First-principles data

GGA-PBEsol predicts that ScBiS3 (R3c) (+0.8% axial strain in the [1-100] direction) (remark: without LO-TO splitting) has a top zone-centre optical mode of 336 cm-1.

PET-OMat-S (machine-learned potential) predicts that LiLu2RuO6 (P2_1/c) (remark: without LO-TO splitting) has a top zone-centre optical mode of 660 cm-1.

HISS gives TaSi (Cmcm) (remark: without LO-TO splitting) a top zone-centre optical mode of 482 cm-1.

r2SCAN meta-GGA predicts that hexagonal NiS (remark: without LO-TO splitting) has a top zone-centre optical mode of 295 cm-1. When NiS (R3m) is measured, the highest zone-centre phonon is 370 cm⁻¹ (Raman).

r2SCAN meta-GGA gives Ga2Al5P4Sb3 (R3m) (remark: without LO-TO splitting) a top zone-centre optical mode of 449 cm-1.

r2SCAN meta-GGA gives tetragonal PtS (remark: without LO-TO splitting) a top zone-centre optical mode of 473 cm-1.

MACE-MPA-0 (machine-learned potential) gives Fe4Pt5 (I4/mmm) (remark: without LO-TO splitting) a top zone-centre optical mode of 215 cm-1.

GGA-PBEsol predicts that GaAl2As3 (C2221) (remark: without LO-TO splitting) has a top zone-centre optical mode of 377 cm-1.